| Formula | Space group | Case | Theory | Remark | Result | lab value |
|---|---|---|---|---|---|---|
| AuCs2AsI6 | P4/mmm, No. 123 | - | MACE-MPA-0 (machine-learned potential) | - | average volume per atom 42.8 Å^3/atom | - |
| Ni5Pt4Fe3 | Amm2, No. 38 | under biaxial strain of +3% in the (010) plane | DFT-PBEsol | - | cell length a 3.777 Å; b-axis lattice constant 15.24 Å; c-axis lattice parameter 5.355 Å; crystal density 13.37 g/cm³; average nearest-neighbor distance ⟨dNN⟩ 2.517 Å; smallest first-neighbour distance of nickel 2.475 Å | - |
| L12 Al3Y | Pm-3m, No. 221 | - | DFT-PBEsol | - | crystal density 3.748 g/cm³; average nearest-neighbor distance ⟨dNN⟩ 2.985 Å; cell length a 4.222 Å; average distance from the Al site to its 12 nearest neighbors 2.985 Å | Al3Y (phase not stated): density 3.613 g/cm³ (X-ray density) |
| PbTiSr2O6 | P4/mmm, No. 123 | - | DFT-PBEsol | - | ΔHf -2.45 eV per atom | - |
| In2GaAl2Sb5 | Imm2 | +1.5% shear strain between [010] and [100] | DFT-PBE | doubtful: the gap is so narrow that the bands may be crossed or inverted | calculated bandgap energy 0.07 eV | - |
| Al5ScN6 | C2/m, No. 12 | ε_[010] = -2%, uniaxial | DFT-PBEsol | - | lowest Γ-point phonon frequency excluding acoustic modes (imaginary reported as negative) 251.9 cm⁻¹; relative permittivity εr (electronic contribution, averaged over directions) 6.050; zero-frequency electronic refractive index (directional average) 2.460 | - |
| CdCuMn2Sb2 | R3m, No. 160 | - | PET-OMat-S (machine-learned potential) | - | B0 48 GPa | - |
| ZnBe3O4 | I-42m, No. 121 | under biaxial strain of +0.5% in the (001) plane | DFT-PBEsol | - | average volume per atom 8.0 Å^3/atom | - |
| FeNiKF6 | C2/c, No. 15 | - | PBE+U | - | magnetic moment per atom 0.00 Bohr magnetons per atom | - |
| TiO2 | P42/mnm | on the lattice of SnO2 | DFT-PBE | - | c13 76.49 GPa; c33 222.2 GPa; c44 75.72 GPa; isotropic Poisson ratio (VRH) 0.158; longitudinal acoustic velocity (polycrystalline average) 6.795 km s⁻¹; transverse sound velocity vt of the polycrystalline aggregate 4.330 km s⁻¹ | unstrained TiO2 (phase not stated): transverse speed of sound 5.13 km/s (298 K); unstrained TiO2 (rutile, P42/mnm): longitudinal speed of sound 9.262 km/s (single crystal, 298 K, Hill average from single-crystal constants, ultrasonic pulse); unstrained TiO2 (tetragonal): Poisson's ratio 0.268 (polycrystal, 293 K) |
| Ti8C5 | R-3m, No. 166 | under uniaxial strain of +1.5% in the [0001] direction, other dimensions fixed | GFN1-xTB (tight binding) | - | strain energy 3.071 meV atom⁻¹; uniaxial stress (tension positive) 5.061 GPa | - |
| Sn2SeTe3 | P-6m2 | on the lattice of Mo2SeTe3 | rev-vdW-DF2 | - | near-Fermi-level density of states (DOS, window half-width ≈ 0.4 eV) 0.636 states/eV per atom | - |
| In2Sc3N5 | R-3m | - | PET-OMAD-S (machine-learned potential) | - | G_Hill 122.2 GPa; E_VRH 302.1 GPa; c11 375.7 GPa; c12 108.7 GPa; c13 95.77 GPa; c33 363.5 GPa | - |
| MnS | P63/mmc, No. 194 | - | DFT-PBEsol | - | crystal density 5.387 g/cm³; average nearest-neighbor distance ⟨dNN⟩ 2.377 Å; cell length a 3.303 Å; c-axis lattice parameter 5.678 Å; average distance from the S site to its 6 nearest neighbors 2.377 Å | MnS (Fm-3m): density 3990 kg/m³ (298 K) |
| GaIn2N3 | Cmc21, No. 36 | in the unit cell of In2AlN3 | DFT-PBE | - | average nearest-neighbor distance ⟨dNN⟩ 2.020 Å; average distance from the Ga site to its 4 nearest neighbors 1.954 Å | - |
| CsCl-type RbI | Pm-3m | - | DFT-r2SCAN | - | average volume per atom 43.6 Å^3/atom | RbI (Fm-3m): volume 49.47 Å³/atom (diffraction) |